First-principles data

When V2C [Pbcn] is calculated with vdW-DF3-opt2, the mean atomic volume is 10.8 Å^3/atom. Measurements on it find a volume of 10.99 Å³/atom (diffraction).